Simulation summary

| compound | space group | measured | functional | remark | maximum zone-center phonon frequency (no LO-TO splitting) [cm^-1] |
|---|---|---|---|---|---|
| cubic PdSiSe | P213 | - | r2SCAN+rVV10 | without LO-TO splitting | 355 |
| tetragonal BeLi3AsS | P4/nmm | - | r²SCAN | without LO-TO splitting | 569 |
| cubic ScAgS2 | Fd-3m | - | HSE06 | without LO-TO splitting | 309 |
| orthorhombic InCs2F5 | Cmmm | - | r²SCAN | without LO-TO splitting | 534 |
| orthorhombic PdNa2As2 | Cmcm | - | r2SCAN+rVV10 | without LO-TO splitting | 293 |
| Tl2Te2Se | Pnma | - | r²SCAN | without LO-TO splitting | 176 |
| Ba(SCN)2 | C2/c | - | r²SCAN | without LO-TO splitting | 2088 |
| cubic thallium hexachlorohafnate | Fm-3m | - | r2SCAN+rVV10 | without LO-TO splitting | 346 |
| YAgS2 | I41md | - | r2SCAN+rVV10 | without LO-TO splitting | 302 |
| orthorhombic TlPSe2S | Cmmm | - | r2SCAN+rVV10 | without LO-TO splitting | 540 |
| triclinic Be2K2O3 | P-1 | - | r²SCAN | without LO-TO splitting | 1176 |
| trigonal Pb2SeBr2 | P-3m1 | - | r2SCAN+rVV10 | without LO-TO splitting | 143 |
| anatase-type stannic oxide | I41/amd | SnO2 (rutile, P42/mnm): highest zone-centre phonon = 782 cm⁻¹ (single crystal, B2g) | r2SCAN+rVV10 | without LO-TO splitting | 756 |
| hexagonal tellurium(IV) oxide | P62 | TeO2 (P41212): highest zone-centre phonon = 786 cm⁻¹ (at 85 K, by Raman scattering, on a single crystal) | HSE06 | without LO-TO splitting | 780 |
| trigonal V2MgBaNa2O8 | P-3 | - | r²SCAN | without LO-TO splitting | 912 |
| trigonal boric oxide | P32 | - | r²SCAN | without LO-TO splitting | 1274 |